Simulation summary

## TiZrHfS6 (R3), two-dimensional (2D) nanosheet, 2-layer slab
rev-vdW-DF2 results
me*: 0.56 m0

## CuCaP (P63/mmc), (11-20) surface, 4.0-Å-thick slab
rev-vdW-DF2 results
theoretical VBM–CBM gap: 0.83 eV
measured: CuCaP (hexagonal, planar Cu-P sheets, P63/mmc): band gap = 0.9 eV (film, optical transmission and reflection)